First-principles data

Compound & Space group & Case & experiment & Method & Remark & Result \\
\hline
chalcostibite CuSbS2 & Pnma & +1.5% uniaxial strain along [100] & unstrained CuSbS2 (orthorhombic chalcostibite, Pnma): smallest direct gap 1.41 eV (powder, UV-VIS-NIR diffuse reflectance) & hybrid DFT (HSE06) & - & calculated E$_g$ (direct) 1.611 eV \\
tetragonal B$_2$CSe & I$\bar{4}$2d, No. 122 & - & - & M05 & - & calculated E$_g$ (direct) 2.384 eV \\
HfSn4S10 & C2/m & - & - & GW (G0W0 from r2SCAN) & - & calculated E$_g$ (direct) 2.290 eV \\
trigonal Sc$_2$O$_2$S & P$\bar{3}$m1, No. 164 & +3% biaxial strain in the (0001) plane, other dimensions held & - & sX-LDA & - & calculated E$_g$ (direct) 3.465 eV \\
rhombohedral ordered Cd$_{0.25}$Zn$_{0.75}$O & R3m, No. 160 & -2.4% biaxial strain in the (11-20) plane & Cd0.25Zn0.75O (alloy, P63mc): band gap 2.46 eV (film, near-band-edge luminescence) & TASK & - & calculated E$_g$ (direct) 1.286 eV \\
cubic rubidium tantalum fluoride (RbTaF$_6$) & Fm$\bar{3}$m, No. 225 & +3% uniaxial strain along [111] & - & SCAN & - & calculated E$_g$ (direct) 7.202 eV \\
MgCu2SnSe4 & P-42m & - & - & hybrid DFT (HSE06) & doubtful & calculated E$_g$ (direct) 0.662 eV \\
monoclinic scandium sulfide (Sc$_2$S$_3$) & P2$_1$/m, No. 11 & - & Sc2S3 (Fddd): band gap 2.78 eV & hybrid DFT (HSE06) & - & calculated E$_g$ (direct) 2.421 eV \\
Ca3ZnN2O & P4/mmm & - & - & WC & - & calculated E$_g$ (direct) 1.164 eV \\
MgLi2SiTe4 & I-42m & -1% uniaxial strain along [100] & - & DFT (r2SCAN) & - & calculated E$_g$ (direct) 1.800 eV \\
rhombohedral BiZn$_3$Sr$_3$As$_2$H$_3$ & R3, No. 146 & - & - & PBEsol+U & - & calculated E$_g$ (direct) 1.072 eV \\
monoclinic silver lead bromide (Ag$_2$PbBr$_4$) & C2/m, No. 12 & +1.5% biaxial strain in the (010) plane & - & DFT (LDA) & - & calculated E$_g$ (direct) 2.280 eV \\
Mg3BN3 & P63/mmc & +1.6% biaxial strain in the (10-10) plane & - & mBJ & - & calculated E$_g$ (direct) 2.528 eV \\
cubic lithium nitride (Li$_3$N) & Pm$\bar{3}$m, No. 221 & -1.5% uniaxial strain along [001] & - & hybrid DFT (HSE06) & - & calculated E$_g$ (direct) 2.583 eV \\
rhombohedral LaRa$_2$SbO$_6$ & R$\bar{3}$, No. 148 & - & - & B1WC & - & calculated E$_g$ (direct) 5.343 eV \\
orthorhombic barium magnesium selenide (Ba$_2$MgSe$_3$) & Immm, No. 71 & - & - & revM06 & - & calculated E$_g$ (direct) 4.348 eV; median energy of optical transitions 8.065 eV \\